* NaNbO2F2 (P21): r²SCANh static relative permittivity 23.9
* TiV2O7 (Pa-3): r²SCAN+U static relative permittivity 37.6
* P (Cmc2₁, no. 36): HSEsol static relative permittivity 7.4 [experiment: P (phase not stated): static permittivity 4.1]
* Ca₇C₃N₆F₈ (R-3m, no. 166): r²SCANh static relative permittivity 7.0
* Au₂MgLu₂Se₅ (P3m1, no. 156): HSEsol static relative permittivity 9.1
* ScY₃O₆ (R-3, no. 148): r²SCAN0 static relative permittivity 11.9
* TaLuNaRb₃O₆ (C2, no. 5): r²SCANh static relative permittivity 12.8
* dolomite-type BaTi(BO3)2 (R-3): r²SCANh static relative permittivity 16.0 [experiment: static permittivity 11.5 (ceramic, at microwave frequency)]
* Ba₂SiO₃CN₂ (P-62m, no. 189): PBE0 static relative permittivity 8.3
* ZnTi3O7 (R3): r²SCANh static relative permittivity 37.1
* SiO₂ (P-42₁m, no. 113): r²SCAN static relative permittivity 3.0 [experiment: SiO2 (amorphous, vitreous silica): static permittivity 3.75]
* Ti₄Hg₃SrO₁₂ (R3, no. 146): r²SCANh static relative permittivity 126.9
* BAsO₃ (P2₁3, no. 198): r²SCAN static relative permittivity 3.1
* Y₂O₂Te (I4/mmm, no. 139): r²SCANh static relative permittivity 22.4
* InBiO₃ (R3c, no. 161): r²SCANh static relative permittivity 26.5 [experiment: InBiO3 (Pnma): static permittivity 45 (film, impedance analyser)]
* Zr₂Y₂O₇ (P-1, no. 2): r²SCAN static relative permittivity 24.9
* Ti₃BiCaNaO₃F₁₂ (Cc, no. 9): r²SCANh static relative permittivity 12.9
* Li2AlBTe4 (I-4): B3LYP static relative permittivity 8.0
* TaNdO₄ (Cmc2₁, no. 36): r²SCANh static relative permittivity 43.4 [experiment: TaNdO4 (M-type fergusonite, I2/a, C2/c): static permittivity 18.7 (ceramic, 300 K, infrared reflectivity fit)]
* wurtzite AgBr: r²SCAN static relative permittivity 6.3 [experiment: AgBr (Fm-3m): static permittivity 13.1 (at 2 MHz)]
* MnTiGeO5 (P-1): r²SCAN+U, with HSE06's ε∞ static relative permittivity 14.9
* Ta2Mo2O11 (P-1): HSEsol static relative permittivity 30.1
* AlAg₂BSe₄ (I-4, no. 82): r²SCAN static relative permittivity 9.4
* GaMgON (Pca2₁, no. 29): r²SCANh static relative permittivity 7.6
* WAl₆O₁₂ (R-3, no. 148): r²SCAN static relative permittivity 15.6
* Ti₆NiSr₁₈Ge₂O₃₆ (Fmmm, no. 69): r²SCAN static relative permittivity 40.7
* ScHgCsSeS₂ (Cmcm, no. 63): HSEsol static relative permittivity 18.3
* ScAl3N4 (Pmn21): r²SCAN static relative permittivity 10.0 [experiment: Al0.75Sc0.25N (wurtzite, P63mc): static permittivity 12.5 (film, along c, impedance spectroscopy)]
* LuGaB₂O₆ (R-3, no. 148): r²SCANh static relative permittivity 11.0
* defect chalcopyrite Al₂HgTe₄: HSEsol static relative permittivity 11.1
* WO₃ (P2₁/c, no. 14): r²SCAN+U static relative permittivity 40.6 [experiment: WO3 (monoclinic, P21/c): static permittivity 1000 (298 K, approximate value)]
* Ti₄BiAgBa₂O₁₂ (Amm2, no. 38): r²SCANh static relative permittivity 36.6